Simulation summary

AuScF6 in P-1 by a learned potential, harmonic, on a structure that the potential relaxed and DFT didn't → MLIP-predicted lowest ω_opt(Γ) (< 0 if imaginary) 25 cm-1, MLIP highest zone-center phonon frequency without the non-analytical correction 669 cm-1, phonon ω_min over cell-doubling q (ML potential, < 0 if imaginary) 10 cm-1, MLIP minimum phonon frequency ω_min (negative if imaginary, otherwise 0) 0 cm-1, upper limit of the phonon spectrum predicted by an ML potential 682 cm-1, ⟨ωph⟩ (ML potential) 287 cm-1
ferrous sulfide in I-4m2 by r2SCAN+rVV10 → bulk elastic modulus 66 GPa [experiment: FeS (phase not stated): bulk modulus = 73 GPa]
Cs3(OH)3·2H2O in Amm2 by r2SCAN+rVV10 → volume 14 Å³/atom
Pb2SnIF5 in Cm by r2SCAN → crystal density 6.92 g cm⁻³, E_coh 3.84 eV per atom
NaCo3S5 in Cmcm by r2SCAN → calculated band-gap energy 0.0 eV
Rb2NiBr6 in Fm-3m by r2SCAN+rVV10 → calculated band-gap energy 0.1 eV
AgBiF7 in Imma by a study of an altermagnet's splitting in HSE06 (with r2SCAN+rVV10's k-mesh correction) → HSE06 mean altermagnetic band splitting 0.019 eV
V(HF2)F2 in C2/c by r2SCAN → formation energy from the elements -2.7 eV per atom
TlSnF3 in R3m by r2SCAN+rVV10 → calculated band-gap energy 2.5 eV
ErTi2B6 in P6/mmm by PBE (remark: 4f moments left out) → total magnetic moment per atom 0.0 μ_B/atom
LiV2O5 in Cmc2_1 by r2SCAN+U+rVV10 → formation energy from the elements -2.4 eV per atom
Mn2Cl5 in P2_1 by r2SCAN+U → formation energy from the elements -1.4 eV per atom
RhPtAl2 in P2_1 by r2SCAN → crystal density 10.34 g cm⁻³, decomposition energy (negative if stable) 96 meV/atom, E_coh 5.62 eV per atom, D(EF) 0.46 per eV per atom
NaN2 in P4/mmm by r2SCAN → crystal density 2.23 g cm⁻³, E_coh 3.69 eV per atom, D(EF) 0.461 per eV per atom
AcCoBr in P-3m1 by r2SCAN+rVV10 → volume 29 Å³/atom
La2Be2TiO7 in P2_1 by r2SCAN → crystal density 5.02 g cm⁻³, decomposition energy (negative if stable) 103 meV/atom, E_coh 6.68 eV per atom
potassium silicide in I-43m, start: HSE06 by G0W0@HSE06 → smallest direct quasiparticle gap from G0W0 on top of HSE06 2.61 eV, excess of the smallest direct quasiparticle bandgap over the fundamental one in one-shot GW from HSE06 0.00 eV
RbLa2CuS6 in C2/m by r2SCAN+rVV10 → crystal density 4.10 g cm⁻³, decomposition energy (negative if stable) 14 meV/atom, E_coh 4.79 eV per atom
NaSrAs in P-62m by r2SCAN → volume 27 Å³/atom [experiment: volume = 27.04 Å³/atom (diffraction)]
In4PbBi5 in I-4 by r2SCAN → crystal density 7.10 g cm⁻³, decomposition energy (negative if stable) 52 meV/atom, E_coh 2.40 eV per atom, D(EF) 0.31 per eV per atom
TbFeH3 in Pm-3m, no spin by PBE → G-modulus 45 GPa, Young's modulus 120 GPa
LiCrSe2 in R-3m by r2SCAN → crystal density 4.85 g cm⁻³, decomposition energy (negative if stable) 18 meV/atom, E_coh 3.63 eV per atom
LaAcSeS2 in Pnma by HSE06 → calculated smallest direct band-gap energy Eg,dir 1.73 eV
VSe4 in C2/c by HSE06 → calculated band-gap energy 1.8 eV
YbBeO2 in P2_1/c by r2SCAN → formation energy from the elements -2.9 eV per atom
MgBe4S5 in I-4, compare: mixture by PBE against the same mixture → PBE decomposition energy Ed (compound minus competing-phase mixture) 44 meV/atom
CaCuO2 in P4/mmm by r2SCAN → formation energy from the elements -2.0 eV per atom
Cd2CrO4 in Fd-3m by PBE → formation energy from the elements -1.3 eV per atom
LiSbSiO5 in C2/c by r2SCAN → total magnetic moment per atom 0.0 μ_B/atom
cubic rubidium perchlorate in F-43m by r2SCAN → crystal density 2.78 g cm⁻³, decomposition energy (negative if stable) 71 meV/atom, E_coh 2.89 eV per atom [experiment: RbClO4 (orthorhombic, Pnma): density = 3.014 g/cm³ (single crystal)]
Rb3SnF5 in I4cm by PBE → calculated band-gap energy 3.6 eV
Y3Au2 in R-3 by r2SCAN → crystal density 8.48 g cm⁻³, decomposition energy (negative if stable) 41 meV/atom, E_coh 4.61 eV per atom, D(EF) 0.93 per eV per atom